ordered Ta0.5Nb0.5Co2 (F-43m) by PET-OMat-S (machine-learned potential) => bulk modulus K 210 GPa
PdGe (P63/mmc), started as wurtzite by PBE => V/N 20.7 Å3/atom [observed: PdGe (Pnma): volume 15.75 Å³/atom (diffraction)]
HfPtSe4 (P-3m1), biaxial ε∥ = -0.75%, (0001) plane by rev-vdW-DF2 => V/N 23.0 Å3/atom
YSc2Ga2N5 (R3m) by r2SCAN => conduction-band effective mass 0.45 m0
MgAg (Pm-3m), using the YAg cell parameters by optB88-vdW => electronic DOS in a window of about ±0.2 eV centered on the Fermi energy 0.330 states/eV per atom, average Fermi velocity 13.28 10⁵ m/s
LiAg (Cmcm) by r2SCAN => mass density 5.752 g cm⁻³, cell parameter a 2.787 angstrom, cell parameter along the b axis 10.36 angstrom, average distance from the Li site to its 7 nearest neighbors 2.790 angstrom [observed: LiAg (CsCl type, Pm-3m): density 5.99 g/cm³]
Al4P2AsSb (Cm) by PBEsol => directionally averaged hole effective mass (harmonic mean) 0.255 m0, Hill shear modulus 38.81 GPa, Hill-averaged Young's modulus 98.75 GPa, polycrystalline Poisson's ratio ν (Hill average) 0.272, theoretical Vickers hardness (Hv, empirical model) 5.860 GPa
ordered In0.25Al0.75P (P3m1), biaxial ε∥ = +2%, (11-20) plane by PBE => directionally averaged hole effective mass (harmonic mean) 0.345 m0, E_strained − E_unstrained 8.313 meV per atom, mean in-plane stress σ∥ (positive = tensile) 3.025 GPa
rock-salt BaSe (Fm-3m) by PBE => V/N 37.2 Å3/atom [observed: volume 35.94 Å³/atom (diffraction)]
ErNbO4 (I-4m2) by r2SCAN => electronic DOS in a window of about ±0.2 eV centered on the Fermi energy 0.879 states/eV per atom, spin polarization ratio near the Fermi energy -100 %, highest spin magnetic moment among all atomic sites 2.903 μB
VTaSe4 (P-6m2), -1.6% biaxial strain in the (0001) plane by PBE+D3(BJ) => lattice strain perpendicular to the (0001) planes 0.812 %
GeTi3O8 (P3) by PBE => calculated Eg^dir 3.671 eV